Simulation summary

Crystal & Space group & Case & Theory & Result & experiment \\
\hline
PdPtAu & Pmma, no. 51 & - & DFT-r2SCAN & volume 15.9 Å³/atom & - \\
Lu$_{2}$CuNbO$_{6}$ & Pnnm, no. 58 & - & DFT-r2SCAN & density 7.76 g/cm³; cohesive energy 6.63 eV/atom & - \\
HfBe4C3 & P-3m1 & - & r2SCAN+rVV10 & net moment 0.00 μB/atom & - \\
CaReO$_{3}$ & R$\bar{3}$, no. 148 & - & DFT-r2SCAN & largest atomic moment 1.43 μB; magnetisation 0.00 T; lead of parallel spins over the best other order -88.1 meV per magnetic atom & - \\
GdVWO6 & P21 & element: Li & DFT-r2SCAN & largest strain on filling it with Li 2.7 %; mean voltage of filling it with Li 1.87 V; capacity on filling it with Li 54 mAh/g & - \\
HfGeS & I4/mmm, no. 139 & - & DFT-r2SCAN & energy of formation -1.10 eV/atom & - \\
Ba$_{5}$La$_{3}$As$_{6}$ & P1, no. 1 & - & DFT-r2SCAN & energy of formation -1.48 eV/atom & - \\
Ba$_{2}$SrWO$_{6}$ & C2/m, no. 12 & - & DFT-r2SCAN & shear modulus 35 GPa; Young's modulus 95 GPa & - \\
BaSrPI & R$\bar{3}$m, no. 166 & - & DFT-r2SCAN & net moment 0.00 μB/atom & - \\
rhombohedral La$_{2}$NiMnO$_{6}$ & - & - & r2SCAN+U & volume 11.6 Å³/atom & - \\
PtCd$_{4}$ & I4/m, no. 87 & - & DFT-r2SCAN & volume 18.9 Å³/atom & - \\
Co$_{7}$Ga & Fm$\bar{3}$m, no. 225 & - & DFT-r2SCAN & volume 11.2 Å³/atom & - \\
Ba$_{2}$AgO$_{2}$Cl & R$\bar{3}$m, no. 166 & - & r2SCAN+rVV10 & energy of formation -2.26 eV/atom & - \\
Au(AsF6)F2 & P-1 & - & r2SCAN+rVV10 & energy of formation -1.79 eV/atom & - \\
Ba$_{3}$Mn$_{4}$Ni$_{2}$P$_{6}$ & I4/mmm, no. 139 & - & DFT-r2SCAN & density 5.10 g/cm³; energy above competing phases 6 meV/atom; cohesive energy 4.23 eV/atom; states at Fermi level 0.25 per eV per atom & - \\
Li2FeSiO4 & P2/c & - & r2SCAN+U & volume 8.2 Å³/atom & Li2FeSiO4 (Pmn21): volume = 10.44 Å³/atom (diffraction) \\
PtAuSn$_{5}$Bi$_{2}$ & R3m, no. 160 & - & DFT-r2SCAN & density 9.53 g/cm³; cohesive energy 3.44 eV/atom; states at Fermi level 0.37 per eV per atom & - \\
SiB$_{6}$O$_{11}$ & C2, no. 5 & compare: mixture & PBE against the same mixture & energy in PBE above the mixture of its competing phases -14 meV per atom & - \\
olivine lithium cobalt arsenate & - & element: Li & r2SCAN+U & energy above rivals once emptied of Li 95 meV per atom & - \\
LiMnFeO$_{3}$ & C222$_{1}$, no. 20 & - & DFT-r2SCAN & volume 11.5 Å³/atom & - \\
CaAl$_{2}$Si$_{2}$ & P$\bar{3}$m1, no. 164 & - & DFT-r2SCAN & calculated band gap 0.00 eV & band gap = 0 eV (CaAl2Si2 type, a metal, no gap) \\
Cs$_{2}$CrAs$_{2}$ & Ibam, no. 72 & - & r2SCAN+rVV10 & density 4.40 g/cm³; cohesive energy 2.78 eV/atom; states at Fermi level 0.678 per eV per atom & - \\
pyrite-type SnO2 & Pa-3 & - & r2SCAN+rVV10 & net moment 0.00 μB/atom & - \\
TlTaBr$_{6}$ & F$\bar{4}$3m, no. 216 & - & rev-vdW-DF2 & energy of formation -0.89 eV/atom & - \\